Simulation summary

At the r²SCAN level, Sc₃Pd₁₂In in P4/mmm, no. 123 shows an interband ε2 (0.5 eV) of 65, an interband ε2 (0.75 eV) of 22, an interband ε2 (1 eV) of 14, an interband ε2 (1.25 eV) of 13, an interband ε2 (1.5 eV) of 17 and an interband ε2 (2 eV) of 26. At the r2SCAN+rVV10 level, C₁₄H₁₃NO in Pc, no. 7 shows a volume of 8.9 Å³ per atom. At the r²SCAN level, YPd3Zn2 in P6/mmm shows a formation energy of -0.68 eV per atom. According to r²SCAN, SrCO₃ in P2₁/m, no. 11 has a volume of 13.3 Å³ per atom. In the lab, SrCO3 (Pnma) shows a volume of 12.76 Å³/atom (diffraction). At the r²SCAN level, Mn2Rh5AlB2 in P4/mbm shows a states at the Fermi level of 0.28 per eV per atom. At the r2SCAN+U level, CaCoSnO₄ in Imma, no. 74 shows a shear modulus of 34.1 GPa, a Young's modulus of 94.5 GPa, a Poisson ratio of 0.38, a density of 5.07 g/cm³, a hydrostatic bulk modulus of 136 GPa and a universal anisotropy index of 3.5. At the r²SCAN level, FePd₉Al₂ in P4/mmm, no. 123 shows a mean Bader basin volume (Fe) of 10.8 Å³, a mean Bader basin volume (Pd) of 16.5 Å³ and a mean Bader basin volume (Al) of 7.3 Å³. According to r2SCAN+rVV10, Zr₃Se₂ in I4/mmm, no. 139 has a plasma frequency of 3.44 eV, a rms Fermi velocity of 5.29 ×10⁵ m/s, a resistivity times mean free path of 23.9 ×10⁻¹⁶ Ω m², a lowest plasma frequency of 0.86 eV, a highest plasma frequency of 4.17 eV and a resistivity times mean free path along best axis of 16.3 ×10⁻¹⁶ Ω m². According to r2SCAN+rVV10, Ta₂NiS₆ in C2/m, no. 12 has a shear modulus of 26.8 GPa, a Young's modulus of 67.7 GPa, a Poisson ratio of 0.26, a density of 5.94 g/cm³, a hydrostatic bulk modulus of 32.9 GPa and a universal anisotropy index of 5.6. At the r2SCAN+U level, CaLa₂MoO₆ in P2₁/c, no. 14 shows a volume of 14.1 Å³ per atom. According to r2SCAN + SOC, TlIn₂PaCl₈ in P2/m, no. 10 has a valence spin splitting of 0.00 meV, a valence spin splitting coefficient α of 0.00 eV Å, a conduction spin splitting of 0.00 meV and a conduction spin splitting coefficient α of 0.00 eV Å. At the r²SCAN level, Nb2VRh in P42/mmc shows an interband ε2 (0.5 eV) of 97, an interband ε2 (0.75 eV) of 84, an interband ε2 (1 eV) of 65, an interband ε2 (1.25 eV) of 62, an interband ε2 (1.5 eV) of 52 and an interband ε2 (2 eV) of 37.